Calculated properties

| compound | symmetry | case | method | remark | theoretical smallest direct gap [eV] | measured |
|---|---|---|---|---|---|---|
| GeSi3O8 | C2/m | +2% biaxial strain in the (010) plane | PBE | - | 3.411 | - |
| Cu2InGaO4 | P-3m1 | +1% uniaxial strain along [0001] | HSE06+D3(BJ) | - | 2.945 | - |
| SnGeS2Se2 | - | 2D sheet, +2% uniaxial strain along a shortest lattice vector | r2SCAN | - | 0.765 | - |
| GeSiO4 | C222_1 | +2% uniaxial strain along [001] | PBEsol | - | 4.142 | - |
| InGaN2 | P3m1 | -1% uniaxial strain along [11-20] | HSE06@PBE | - | 1.328 | In0.5Ga0.5N (alloy, wurtzite, P63mc): band gap = 1.75 eV (film, 295 K, optical absorption) |
| Ge2SSe | Amm2 | - | LDA | - | 0.697 | Ge2SSe (alloy, Pnma): smallest direct gap = 1.38 eV (polarised absorption and photoreflectance) |
| HfGe2Si3N8 | C2 | -2% biaxial strain in the (001) plane | r2SCAN | - | 2.354 | - |
| tetragonal PtS | - | +3.6% shear strain between [110] and [001] | HSE06@PBE | - | 1.587 | PtS (tetragonal, B17, P42/mmc): band gap = 0.64 eV (polycrystal, thermal gap, p-type) |
| In2GaAlO6 | R3 | - | PBE | - | 2.392 | - |
| InP | - | +2.4% biaxial strain in the (110) plane, other dimensions held | PBEsol | doubtful: the gap is so narrow that the bands may be crossed or inverted | 0.039 | unstrained InP (zincblende, F-43m): band gap = 1.42 eV |
| Pb2ZrSnO6 | P4mm | - | BLYP | - | 2.111 | - |
| Ge2TeSe | - | 2D sheet | HSE06@PBE | - | 1.198 | - |
| InScN2 | P3m1 | at 6 GPa | GW (G₀W₀@LDA) | - | 2.385 | - |
| MgCdTe2 | I-42d | - | HSE06@PBE | - | 2.336 | - |
| AuCo4GaS8 | F-43m | at 4 GPa | B3LYP | - | 2.540 | - |
| Sn2SSe3 | P-3m1 | - | GLLB-SC | - | 1.711 | - |
| BaHgPbSe3 | P-6 | - | PBE+rVV10L | - | 0.962 | - |
| Bi2OSeCl2 | P-4m2 | - | PBE0@PBE | - | 2.859 | - |
| Mg2CdZn3O6 | P3m1 | -1% biaxial strain in the (11-20) plane | HSE06@PBE | - | 2.883 | - |
| wurtzite SiC | - | -1% biaxial strain in the (11-20) plane | GW (G₀W₀@PBE) | - | 4.850 | unstrained SiC (cubic, F-43m): smallest direct gap = 6.0 eV (300 K) |
| rock salt BaSe | - | - | HSE06@PBE | - | 2.979 | smallest direct gap = 3.66 eV (NaCl structure, 2 K, at X) |
| Rb2LiRhCl6 | P-3m1 | - | LDA | - | 1.649 | - |
| SnGe2Si3N8 | Pm | - | HSE06@PBE | - | 4.122 | - |
| PbCdS2 | R3m | - | r2SCAN | - | 1.715 | - |